DFT results

Compound	Space group	Case	Theory	Remark	Result	observed
As8 Hf3 Si3	C2	-	HSE03	-	calculated E_gap 0.00 eV	-
PdSn4	Ccce	-1% uniaxial strain along [001]	PBE	-	mean density of states in a window of roughly ±0.2 eV centred on EF 0.363 states/eV per atom; E_strain 0.647 meV per atom; applied uniaxial stress (σ > 0 for tension) -0.464 GPa	-
Mn2 Mo1 O7 Si1	Cm	-	PBE+U	-	electron effective mass m* 2.22 m_0	-
O8 Si3 Zr1	C2	-	PBEsol	-	formation enthalpy -2.95 eV atom⁻¹	-
Hf1 Nb2 O8 W1	Cmm2	-	PET-OMat-S (machine-learned potential)	-	min. optical phonon freq. at Γ (imag. as negative) 90.28 1/cm	-
Bi1 Cd6 Ga1	R3̄m	-	PBE	-	mean density of states in a window of roughly ±0.2 eV centred on EF 0.390 states/eV per atom	-
h-BN	P63/mmc	-	rVV10	-	mean atomic volume 9.1 Å³/atom	volume = 9.04 Å³/atom (diffraction)
InGa2YN4	P-42m	-	PBE	-	electron effective mass m* 0.16 m_0	-
Bi1 O4 Sb1	Cmmm	-1.6% biaxial strain in the (001) plane	r2SCAN+SOC	-	mh* (harmonic average over directions) 0.672 m_0	-
4H-Ge	-	-1.5% biaxial strain in the (10-10) plane	r²SCAN	-	E_strain 5.890 meV per atom; mean biaxial stress (tension positive) -2.781 GPa	-
I1 O2 P1 Th2	P4mm	-	PBEsol	-	formation enthalpy -2.59 eV atom⁻¹	-
AuO2	P42/mnm	-	WC	doubtful: it includes the strain energy of another functional's geometry	total-energy difference E − E_Fd3̄m -158.5 meV per atom	-
K4 O4 Sn1	P1̄	-1.5% biaxial strain in the (001) plane, other dimensions held	PBEsol	-	average nearest-neighbour interatomic distance 2.268 angstrom; distance from tin to the closest atom in its first coordination shell 1.966 angstrom; maximum first-shell bond length around tin 1.986 angstrom	-
Bi1 Cl6 Li1 Rb2	P4/mmm	on the lattice of Cs2LiBiCl6	PBEsol+D3(BJ)	-	mh* (harmonic average over directions) 1.964 m_0	-
Sb2 Te3	-	nanosheet	LDA	without LO-TO splitting	highest optical phonon frequency at Γ 183 1/cm	-
RbNaSe	F-43m	-	SCAN	-	electron effective mass m* 0.30 m_0	-
Fe2 K2 O7 Sn2	P1̄	-	r²SCAN	-	magnetic moment 0.00 μB per atom	-
Al1 Ca2 O6 Ta1	P4/mmm	-	PBE	without LO-TO splitting	highest optical phonon frequency at Γ 790 1/cm	-
X1-Lu₂SiO₅	-	-2.25% biaxial strain in the (001) plane, other dimensions held	PBE	-	mh* (harmonic average over directions) 2.132 m_0; mean biaxial stress (tension positive) -9.430 GPa	-
orthorhombic CaTiO3	Pnma	+1% biaxial strain in the (001) plane	SevenNet-l3i5 (machine-learned potential)	-	mean atomic volume 11.6 Å³/atom	unstrained CaTiO3 (Pnma): volume = 11.18 Å³/atom (diffraction)
O3-NaRhO₂	-	+0.75% biaxial strain in the (0001) plane	PET-OMat-S (machine-learned potential)	-	mean atomic volume 11.2 Å³/atom	unstrained NaRhO2 (R-3m): volume = 10.75 Å³/atom (diffraction)
Cr1 N5 Nb1 W3	P3m1	-1% biaxial strain in the (0001) plane	PBE	-	mean density of states in a window of roughly ±0.2 eV centred on EF 0.576 states/eV per atom; near-EF spin polarization 23.25 %; E_strain 4.432 meV per atom; mean biaxial stress (tension positive) -6.999 GPa	-
Al1 Cu1 Se2	Amm2	-1% biaxial strain in the (001) plane	rev-vdW-DF2	-	a 3.519 angstrom; lattice parameter b 3.495 angstrom; c lattice constant 13.05 angstrom; crystallographic density Dx 5.141 g/cc; average nearest-neighbour interatomic distance 2.489 angstrom; distance from aluminum to the closest atom in its first coordination shell 2.422 angstrom	unstrained Al1 Cu1 Se2 (chalcopyrite, I-42d): density = 4.7 g/cm³
ZrClF	P63/mmc	-	LDA	-	mean density of states in a window of roughly ±0.2 eV centred on EF 0.951 states/eV per atom	-